Computed values

1. Al4SnGeTe2 (space group I-4): DFT-r2SCAN average volume per atom 28 Å3/atom
2. CaBi2ZrO6 (space group R3): DFT (LDA) computed E_gap 3.1 eV
3. Ca2Sc3O6 (space group C2/m): MACE-MPA-0 (machine-learned potential) average volume per atom 13 Å3/atom
4. Ti4AgAl5 (space group P4/mmm), under uniaxial strain of +0.8% in the [001] direction: DFT-PBEsol average volume per atom 16 Å3/atom
5. Ti2Ag5 (space group I4/mmm), under uniaxial strain of +1.5% in the [100] direction: EAM (force field) total energy per atom referenced to zero strain 0.903 meV atom⁻¹, applied uniaxial stress (σ > 0 for tension) 1.010 GPa
6. Fe3CoNi8 (space group Cmmm), +0.5% (001) biaxial strain: MEAM (force field) average volume per atom 11 Å3/atom
7. HfZr2TiO8 (space group C222), +3% (010) biaxial strain: DFT-HSE06 computed E_gap 4.2 eV
8. C6H8O4 (space group P1), at 4 GPa: rVV10 average volume per atom 7 Å3/atom
9. C10H6B2F4N4 (space group C2/m), at 4 GPa: DFT (LDA) (remark: doubtful) directionally averaged hole effective mass (harmonic mean) 3.889 m0
10. HgF (space group P6_3mc): HSE06+D3(BJ) (remark: doubtful: it includes the strain energy of another functional's geometry) energy difference ΔE with respect to the I4/mmm phase 382.0 meV atom⁻¹
11. SrHOCl (space group C2/m): PBE0-1/3 computed lowest direct bandgap 7.941 eV
12. PbCaFeN2 (space group C2/m): PET-OMat-S (machine-learned potential) formation energy per atom -0.2 eV per atom
13. Pd4Cu3Ge (space group I4/mmm): MVS DOS near E_F (about ±0.2 eV) 0.306 states/eV per atom
14. Hg2Mn2SeTe3 (space group P3m1): DFT-PBEsol average volume per atom 31 Å3/atom
15. Ti2Nb2WRu3 (space group P4/mmm): DFT-r2SCAN average volume per atom 15 Å3/atom
16. Mn8Ru3Pd (space group P4/mmm): PET-OMat-S (machine-learned potential) average volume per atom 13 Å3/atom
17. ZrMnRhGe (space group F-43m): BEEF-vdW formation energy per atom -0.5 eV per atom
18. CS2 (space group Pnma): r2SCAN+D3(BJ) (remark: without LO-TO splitting) highest Γ-point phonon frequency 1567 cm⁻¹; vs measured: CS2 (Cmce): highest zone-centre phonon 1530 cm⁻¹ (ATR infrared)
19. K4CdCl6 (space group R-3c), +3% biaxial strain in the (0001) plane: DFT-r2SCAN average volume per atom 30 Å3/atom; vs measured: unstrained K4CdCl6 (R-3c): volume 27.64 Å³/atom (diffraction)
20. PtPd5Ni6 (space group Pmm2): DFT-r2SCAN computed E_gap 0.0 eV
21. Ca4Mn3Zn (space group Pmm2), at 4.5 GPa: DFT-PBEsol DOS near E_F (about ±0.2 eV) 0.904 states/eV per atom, degree of spin polarisation around E_F -44.26 %, highest spin magnetic moment among all atomic sites 3.356 μB
22. Pb5Si4C3 (space group Pm), at 0.5 GPa: DFT-r2SCAN DOS near E_F (about ±0.4 eV) 0.247 states/eV per atom
23. Ag3NO3Se (space group R3c): PET-MAD-S 1.6 (machine-learned potential) average volume per atom 15 Å3/atom
24. Ba2CoOsO6 (space group I4/mmm), on the lattice of Sr2CoOsO6: DFT-r2SCAN DOS near E_F (about ±0.2 eV) 0.626 states/eV per atom, degree of spin polarisation around E_F 42.83 %, highest spin magnetic moment among all atomic sites 2.663 μB